Crystal & Space group & System & Functional & Remark & Average volume per atom [Å³/atom] & measured \\
\hline
Sr2Cu2Al & R-3m & - & PET-OMat-S (machine-learned potential) & - & 29.4 & - \\
ytterbium diiodide & Pnma, #62 & - & PBEsol & - & 36.0 & - \\
Al$_4$NiPtCu$_2$ & Pmmm, #47 & - & MACE-MPA-0 (machine-learned potential) & doubtful: it relaxed to a cell whose proportions differ from the given one's by over 8% & 13.3 & - \\
SnInCo$_2$Ir$_2$Hf$_2$ & P-4m2, #115 & - & PBEsol & - & 15.9 & - \\
InAg$_2$Sc$_3$ & P4/mmm, #123 & - & PET-OMat-S (machine-learned potential) & - & 21.1 & - \\
PbAs$_2$O$_6$ & P-31m, #162 & at 7.5 GPa & PBEsol & - & 12.1 & - \\
SnGe3O8 & C2/m & +2% uniaxial strain along [100] & PBEsol & - & 10.2 & - \\
PbSi$_6$C$_3$Ge$_4$ & Cm, #8 & - & SevenNet-0 (machine-learned potential) & - & 16.7 & - \\
Au6InSb & I4/mmm & - & HSE06 & - & 19.2 & - \\
Al$_4$FeSc$_2$Si$_2$ & I4/mmm, #139 & - & PBEsol & - & 16.3 & - \\
Ti$_2$GeN & R-3m, #166 & - & r2SCAN & - & 13.0 & - \\
Pb2HgO2Cl2 & C2/m & - & HSE06 & - & 22.9 & - \\
C$_6$H$_{12}$Te$_2$ & P-1, #2 & - & r2SCAN+D3(BJ) & - & 11.5 & - \\
Ni$_5$Co$_6$Ir & Cmmm, #65 & +1.5% uniaxial strain along [001] & PBEsol & - & 10.8 & - \\
Cd4HfSiO8 & P2/m & - & SevenNet-l3i5+D3(BJ) (machine-learned potential) & - & 12.1 & - \\
MgGaInSe2STe & P1 & - & PET-MAD-S 1.6 (machine-learned potential) & - & 27.9 & - \\
CoHf$_8$ & I4/mmm, #139 & - & r2SCAN & - & 20.4 & - \\
Pd$_2$IrGe$_4$ & P-1, #2 & - & r2SCAN & - & 16.7 & - \\
Sn$_3$Cd$_2$S$_3$Se$_2$ & R-3m, #166 & - & MACE-MPA-0 (machine-learned potential) & - & 24.5 & - \\
BiAs5Se6Te3 & P3m1 & - & MACE-MPA-0+D3(BJ) (machine-learned potential) & - & 25.0 & - \\
SnZrHfSe$_6$ & P3m1, #156 & at 1 GPa & PBEsol & - & 23.9 & - \\
SnIn$_2$ZnP$_4$ & Pmm2, #25 & - & HSE06 & - & 24.3 & - \\
Cd$_2$Mg$_2$CsAs$_3$ & P4mm, #99 & - & r2SCAN & - & 27.5 & - \\
C13H11Br2N2Sb & Cm & +2% biaxial strain in the (001) plane & PBEsol & - & 13.5 & unstrained C13H11Br2N2Sb (Cm): volume = 12.23 Å³/atom (120 K, diffraction) \\
Mn$_4$WHf & F-43m, #216 & - & r2SCAN & - & 12.9 & - \\
AlAgSr$_2$ & P2$_1$/m, #11 & - & BEEF-vdW & - & 33.6 & - \\
CuAg & P4/mmm, #123 & -0.75% uniaxial strain along [110] & EAM (force field) & - & 14.6 & - \\
PbCo$_7$ & I4/mmm, #139 & - & PBEsol & - & 11.8 & - \\
Ag$_7$Au$_3$ & C2/m, #12 & - & HSE06 & - & 17.6 & - \\
HfMoSi2C4 & P3m1 & - & PBEsol & - & 12.2 & - \\
O3-ScNaO$_2$ & - & - & PET-OMat-S (machine-learned potential) & - & 12.0 & volume = 11.77 Å³/atom (diffraction) \\
C$_4$N$_5$S$_3$ & P-1, #2 & - & HSE06+D3(BJ) & - & 13.5 & volume = 14.26 Å³/atom (293 K, diffraction) \\